{"formula": "Pb₂SSe", "sg": "No. 129", "measured": "PbS0.5Se0.5 (alloy, Fm-3m): band gap = 0.33 eV (300 K)", "xc": "LDA", "theoretical smallest direct gap [eV]": 0.256}
{"formula": "PtHfS₄", "sg": "No. 12", "xc": "PBE+D3(BJ)", "mean distance from the Hf site to its 6 nearest neighbours [Å]": 2.531}